Compound  Symmetry  Case  Theory  Result
AlCuSi2O6  C2/c  -  r2SCAN  E_form -2.6 eV/atom
Bi2Pd2Li  Immm  -  r2SCAN  ρ_calc 10.59 g/cm³; signed distance to the hull of all other phases (positive above) 44 meV atom⁻¹; cohesive energy per atom 3.22 eV/atom; density of states at the Fermi energy 0.31 per eV per atom
SrIr4Bi12  Im-3  -  r²SCAN+rVV10  ρ_calc 11.96 g/cm³; signed distance to the hull of all other phases (positive above) 6 meV atom⁻¹; cohesive energy per atom 3.83 eV/atom; density of states at the Fermi energy 0.31 per eV per atom
CdPdLa  P-62m  -  r2SCAN  ρ_calc 8.28 g/cm³; signed distance to the hull of all other phases (positive above) -2 meV atom⁻¹; cohesive energy per atom 3.76 eV/atom; density of states at the Fermi energy 0.70 per eV per atom
Y2La2O  P4/mmm  -  r²SCAN+rVV10  average volume per atom 26 Å³/atom
TlSeS2  P1  -  r²SCAN+rVV10  ρ_calc 5.14 g/cm³; signed distance to the hull of all other phases (positive above) 71 meV atom⁻¹; cohesive energy per atom 2.92 eV/atom
FeSb3O7  C2221  -  r²SCAN+rVV10  average volume per atom 13 Å³/atom
Rh7Y4Sb6  Im-3m  -  r2SCAN  average volume per atom 20 Å³/atom
Ca4Al6O13  I-43m  -  a hybrid's calculation of manganese's light (HSE06 ΔSCF on r²SCAN+U's structure, scaled to measurement)  photon energy of Mn(II) emission 2.462 eV
Rh15Co8NiS32  C2/m  -  HSE06  ρ_calc 5.33 g/cm³; signed distance to the hull of all other phases (positive above) 13 meV atom⁻¹
Ni2Th  Cmmm  spin polarisation off  r2SCAN  ρ_calc 10.67 g/cm³; cohesive energy per atom 5.43 eV/atom; density of states at the Fermi energy 0.976 per eV per atom
CrCeF6  Fm-3m  -  r²SCAN+U  ρ_calc 3.41 g/cm³; signed distance to the hull of all other phases (positive above) 66 meV atom⁻¹
Au2Ge  Cmmm  -  r2SCAN  average volume per atom 22 Å³/atom
C15 Co2Hf  -  -  r2SCAN  mean formation energy of a set of vacancies 2.14 eV
Au3RbGe2  Pmmn  -  r2SCAN  bulk modulus K 62 GPa
SnAl3In2Sr5  P-6m2  -  r2SCAN  ρ_calc 4.37 g/cm³; signed distance to the hull of all other phases (positive above) 17 meV atom⁻¹; cohesive energy per atom 3.02 eV/atom; density of states at the Fermi energy 0.38 per eV per atom
Al3NiTi2  P63/mmc  neutral Ti-site vacancy  r2SCAN  M_tot(with vacancy) − M_tot(pristine) -2.26 μB
InSc7La8O24  P-1  (02-3) surface plane  r2SCAN  VBM depth below vacuum 6.0 eV
monoclinic WCdSr2O6  -  (010) surface plane  r²SCAN+rVV10  specific surface energy 1.2 J/m²
Li32Ta31WO64  Cm  -  r2SCAN  E_form -2.6 eV/atom
Mo2LaCsO8  C2/c  -  HSE06  average volume per atom 15 Å³/atom
MgSiAsP  I212121  (013) surface plane  r2SCAN  specific surface energy 0.9 J/m²
Ruddlesden–Popper Zr2Ba3O7  -  -  G0W0 from r²SCAN (with r²SCAN's spin-orbit coupling added)  computed G0W0+SOC direct band gap 5.39 eV; computed G0W0+SOC direct–fundamental gap difference 0.20 eV
rock-salt BaSe  Fm-3m  -  r2SCAN  total magnetic moment per atom 0.0 μ_B/atom